Calculated properties

Compound & Space group & Case & lab value & Method & Result \\
\hline
Zr2Sn2S7Se & P3m1 & Ga substituting for Sn (site 2 of 2), 1 in 6 & - & r2SCAN+D3(BJ) & unit-cell edge length a 3.677 Å; lattice parameter c 23.22 Å; average distance from the dopant site to its 6 nearest neighbors 2.485 Å; change in cell volume per atom -2.769 % \\
BiIn$_{2}$SbTe$_{6}$ & Cm, monoclinic & Cd replacing In (Cd$_{In}$) (site 2 of 2), 1 out of 6 & - & PBE+D3(BJ) & unit-cell edge length a 7.464 Å; unit cell dimension b 4.288 Å; lattice parameter c 19.57 Å; average distance from the dopant site to its 6 nearest neighbors 3.007 Å; change in cell volume per atom -1.070 % \\
LaB$_{6}$ & Pm$\bar{3}$m, cubic & Zr replacing La (Zr$_{La}$), 1 out of 4 & - & DFT-r2SCAN & unit-cell edge length a 4.140 Å; average distance from the dopant site to its 24 nearest neighbors 3.092 Å; change in cell volume per atom -0.929 % \\
Mg2CdZn3O6 & Cm & - & - & DFT-PBEsol & unit-cell edge length a 11.97 Å; unit cell dimension b 3.308 Å; lattice parameter c 7.828 Å; conventional unit cell angle β 104.4 deg \\
zinc blende GaSb & F$\bar{4}$3m, cubic & Te replacing Sb (Te$_{Sb}$), 1 out of 16 & - & DFT-PBEsol & unit-cell edge length a 6.139 Å; average distance from the dopant site to its 4 nearest neighbors 2.750 Å; change in cell volume per atom 1.306 % \\
Sc$_{2}$InAlN$_{4}$ & P2/m, monoclinic & -0.5% biaxial strain in the (001) plane, indexed on the ordered cell & - & DFT (LDA) & unit-cell edge length a 5.281 Å; unit cell dimension b 3.118 Å; lattice parameter c 5.426 Å \\
rock-salt PbTe & Fm-3m & - & a = 6.46 Å (single crystal, 300 K), density 8.16 g/cm³ (altaite, 293 K) & DFT-PBE & unit-cell edge length a 6.569 Å; theoretical density 7.846 g/cm3; mean nearest-neighbour (NN) spacing 3.284 Å; mean bond length at the Pb site for 6-fold coordination 3.284 Å \\
rhombohedral BaTiO$_{3}$ & R3m, rhombohedral & -1% biaxial strain in the (0001) plane & unstrained BaTiO3 (R3m): a = 5.655, c = 6.955 Å (diffraction) & DFT-PBE & unit-cell edge length a 5.691 Å; lattice parameter c 7.115 Å \\
InGaAlAs$_{3}$ & Imm2, orthorhombic & - & - & DFT-PBE & unit-cell edge length a 4.160 Å; unit cell dimension b 4.166 Å; lattice parameter c 17.68 Å \\
Cd2ZnSeSTe & Pmm2 & - & - & DFT-PBE & unit-cell edge length a 4.288 Å; unit cell dimension b 4.337 Å; lattice parameter c 18.34 Å \\
Al2AsSb & P3m1 & - & - & DFT-PBEsol & unit-cell edge length a 4.176 Å; lattice parameter c 6.890 Å; theoretical density 4.000 g/cm3; mean nearest-neighbour (NN) spacing 2.520 Å; minimum nearest-neighbour distance 2.473 Å \\
NiFe & R-3m & - & - & DFT-PBEsol & unit-cell edge length a 2.471 Å; lattice parameter c 12.21 Å \\